{"compound": "rhombohedral ordered InGa0.5Al0.5O3", "space_group": "R3, No. 146", "method": "PBE", "shear modulus (VRH average) [GPa]": 76.73, "Young's modulus (Voigt–Reuss–Hill average) [GPa]": 201.2, "elastic stiffness c11 [GPa]": 313.5, "elastic stiffness c12 [GPa]": 143.5, "elastic stiffness c13 [GPa]": 104.2}
{"compound": "BaHfS3", "space_group": "P63/mmc", "method": "PET-OMat-S (machine-learned potential)", "E_form [eV per atom]": -1.79}
{"compound": "tetragonal RbMgBi", "space_group": "P4/nmm, No. 129", "method": "r2SCAN", "average volume per atom [Å³ per atom]": 36.0}
{"compound": "rhombohedral ordered CuCl0.5Br0.5", "space_group": "R-3m, No. 166", "method": "PBEsol", "average volume per atom [Å³ per atom]": 17.2}
{"compound": "trigonal GaAl2P3", "space_group": "P3m1, No. 156", "method": "HSE06@PBE", "calculated direct band gap [eV]": 2.988}
{"compound": "hcp Co", "space_group": "P63/mmc", "system": "+0.8% biaxial strain in the (0001) plane", "method": "r2SCAN", "lowest optical-branch frequency at the BZ center (negative for an imaginary mode) [cm⁻¹]": -281.8}
{"compound": "tetragonal ordered ZnSe0.5Te0.5", "space_group": "P-4m2, No. 115", "system": "under biaxial strain of +1% in the (100) plane", "method": "PBE0", "calculated direct band gap [eV]": 2.526, "measured": "unstrained ZnSe0.5Te0.5 (alloy, F-43m): band gap 2.3 eV"}
{"compound": "shandite-type Co3Sn2S2", "method": "SevenNet-0 (machine-learned potential)", "average volume per atom [Å³ per atom]": 15.8, "measured": "volume 15.54 Å³/atom (diffraction)"}
{"compound": "tetragonal CuInGeS4", "space_group": "I-4, No. 82", "system": "under biaxial strain of -1.2% in the (001) plane", "method": "PBE", "average volume per atom [Å³ per atom]": 22.9}
{"compound": "cubic ordered GaAs0.25P0.75", "space_group": "P-43m, No. 215", "method": "PBE+D4", "effective mass of electrons [m0]": 0.16}
{"compound": "orthorhombic Ti2WGe6", "space_group": "C222, No. 21", "system": "under biaxial strain of +1.5% in the (001) plane", "method": "r2SCAN+rVV10", "calculated band-gap energy [eV]": 0.00}
{"compound": "hexagonal V2TaMoS8", "space_group": "P-6m2, No. 187", "system": "under biaxial strain of +0.75% in the (0001) plane", "method": "PBE+D3(BJ)", "a-axis lattice constant [Å]": 3.214, "lattice parameter c [Å]": 23.61, "crystallographic density D_x [g/cm3]": 4.996, "average nearest-neighbour interatomic distance [Å]": 2.399, "shortest center-to-vertex distance in the S coordination polyhedron [Å]": 2.367, "maximum distance from S to its first-shell neighbors [Å]": 2.450}
{"compound": "HfV", "space_group": "P-6m2", "method": "PET-OMat-S (machine-learned potential)", "remark": "without LO-TO splitting", "highest optical phonon frequency at Γ [cm⁻¹]": 227}
{"compound": "hexagonal zinc telluride", "space_group": "P6_3mc, No. 186", "method": "WC", "average volume per atom [Å³ per atom]": 28.0, "measured": "volume 27.59 Å³/atom (diffraction)"}
{"compound": "monoclinic ordered Sn0.25Si0.75", "space_group": "C2, No. 5", "method": "GFN1-xTB (tight binding)", "average volume per atom [Å³ per atom]": 20.5}
{"compound": "cubic ordered Mg0.75Zn0.25O", "space_group": "P-43m, No. 215", "system": "under biaxial strain of -1% in the (001) plane", "method": "rigid-ion Morse (force field)", "average volume per atom [Å³ per atom]": 12.0}
{"compound": "monoclinic SiP (silicon phosphide)", "space_group": "C2/m, No. 12", "system": "with the lattice vectors of GeP", "method": "rVV10", "average nearest-neighbour interatomic distance [Å]": 2.336, "average nearest-neighbor distance at the 4-coordinate Si site [Å]": 2.359}
{"compound": "W2Fe4ZnSn", "space_group": "R-3m", "system": "no spin", "method": "r2SCAN", "remark": "doubtful", "electronic density of states near the Fermi level (within about 0.4 eV) [states/eV per atom]": 0.922}
{"compound": "spinel copper(II) gallate", "method": "PBEsol", "remark": "not the ground state", "magnetic moment [μB per atom]": 0.00}
{"compound": "hexagonal WZrS2Te2", "space_group": "P-6m2, No. 187", "method": "PBE+D3(BJ)", "average volume per atom [Å³ per atom]": 21.5}
{"compound": "trigonal ordered In0.5Al0.5P0.5As0.5", "space_group": "P3m1, No. 156", "system": "under biaxial strain of -0.8% in the (0001) plane", "method": "revPBE+D3(BJ)", "remark": "without LO-TO splitting", "highest optical phonon frequency at Γ [cm⁻¹]": 408}
{"compound": "rhombohedral Nb3CN", "space_group": "R3m, No. 160", "method": "PBEsol", "E_form [eV per atom]": -0.84}
{"compound": "Sr2ZrTiO6", "space_group": "P4/mcc", "system": "+3% biaxial strain in the (001) plane", "method": "optB88-vdW", "average volume per atom [Å³ per atom]": 13.8}
{"compound": "trigonal ordered Ge0.25Si0.75O2", "space_group": "P321, No. 150", "system": "under biaxial strain of +1% in the (0001) plane", "method": "PBEsol", "remark": "doubtful", "maximum distance from O to its first-shell neighbors [Å]": 1.756}